We ran LDA on Na$_{3}$IF$_{2}$ in No. 164 and found that its cell volume per atom is 17.2 Å³/atom.

When Sc$_{2}$InGaN$_{4}$ in No. 160 is calculated with PBEsol, the cell volume per atom is 11.1 Å³/atom.

We ran r2SCAN on Hg6S2Te3Se in P1 and found that its cell volume per atom is 31.1 Å³/atom.

We ran LDA on TlSe-type InGaTe2 in I4/mcm and found that its cell volume per atom is 28.1 Å³/atom.

When LiSnBr$_{3}$ in No. 11 is calculated with optB88-vdW, the cell volume per atom is 31.4 Å³/atom.

When InB$_{4}$P$_{4}$Sb in No. 44 is calculated with r2SCAN, the cell volume per atom is 15.2 Å³/atom.

We ran r2SCAN+rVV10 on Cu$_{4}$Zn$_{2}$SiGeS$_{8}$ in No. 6 and found that its cell volume per atom is 18.0 Å³/atom.

We ran OFR2 on AgGa$_{5}$S$_{4}$Se$_{4}$ in No. 111 and found that its cell volume per atom is 22.8 Å³/atom.

We ran r2SCAN on GaAlN2 in R3m (+2.4% biaxial strain in the (0001) plane) and found that its cell volume per atom is 11.3 Å³/atom.

We ran PBEsol on ScRuCo$_{2}$C in No. 123 ((001) plane strained biaxially by -1%) and found that its cell volume per atom is 11.3 Å³/atom.

When CaMgO$_{2}$ in No. 59 ((001) plane strained biaxially by +2.4%) is calculated with BLYP, the cell volume per atom is 12.6 Å³/atom.

We ran r2SCAN on VRuAuZn in No. 216 and found that its cell volume per atom is 14.5 Å³/atom.

We ran HSE06 on Li2MgPbSe3S in P1 and found that its cell volume per atom is 25.4 Å³/atom.

When MgY$_{3}$N in No. 221 is calculated with OFR2, the cell volume per atom is 22.7 Å³/atom.

When InGa$_{3}$As$_{3}$N in No. 6 (+2.4% uniaxial strain parallel to [001]) is calculated with r2SCAN+D3(BJ)-ATM, the cell volume per atom is 20.7 Å³/atom.

When AgZnSbO$_{4}$ in No. 82 is calculated with LDA, the cell volume per atom is 15.3 Å³/atom.

When C6Br4O6Ru2 in C2/m is calculated with rVV10, the cell volume per atom is 19.3 Å³/atom.

We ran PBEsol on In$_{6}$AlAs$_{6}$Bi in No. 160 and found that its cell volume per atom is 28.6 Å³/atom.

We ran r2SCAN on RuIr$_{4}$ in No. 166 and found that its cell volume per atom is 14.1 Å³/atom.

We ran rVV10 on HfSnS$_{4}$ in No. 156 (+1.5% uniaxial strain parallel to [1$\bar{1}$00]) and found that its cell volume per atom is 23.6 Å³/atom.

When Sc4In3N7 in R3m is calculated with PET-OMat-S (machine-learned potential), the cell volume per atom is 12.2 Å³/atom.

When BaPd$_{2}$P$_{4}$ in No. 139 is calculated with r2SCAN-L, the cell volume per atom is 20.2 Å³/atom.

We ran r2SCAN+rVV10+SOC on HfPt$_{4}$Se$_{9}$Te in No. 156 and found that its cell volume per atom is 22.5 Å³/atom.

We ran r2SCAN on WCoGe in P63mc and found that its cell volume per atom is 13.5 Å³/atom.

We ran LDA on Sc$_{3}$GeO in No. 221 and found that its cell volume per atom is 15.3 Å³/atom.

We ran rev-vdW-DF2 on Ca$_{6}$Cu$_{2}$AuBi$_{3}$ in No. 71 and found that its cell volume per atom is 27.1 Å³/atom.

We ran PBEsol on CaIrPd in No. 74 and found that its cell volume per atom is 17.8 Å³/atom.

We ran r2SCAN+rVV10 on Be$_{2}$Zn$_{3}$SSe$_{4}$ in No. 160 (4 GPa) and found that its cell volume per atom is 18.7 Å³/atom.

We ran LDA on K3Cu3Sb2 in R-3m and found that its cell volume per atom is 25.3 Å³/atom.

We ran MACE-MPA-0 (machine-learned potential) on YAl in No. 63 and found that its cell volume per atom is 24.3 Å³/atom.

As measured, unstrained Ge (Fd-3m) has a volume of 22.64 Å³/atom (298 K, diffraction). We ran Tersoff (force field) on hexagonal-diamond Ge in No. 194 (-2% uniaxial strain parallel to [1$\bar{1}$00]) and found that its cell volume per atom is 22.3 Å³/atom.

We ran PET-OMat-S (machine-learned potential) on LaSi$_{2}$ in No. 191 and found that its cell volume per atom is 21.6 Å³/atom.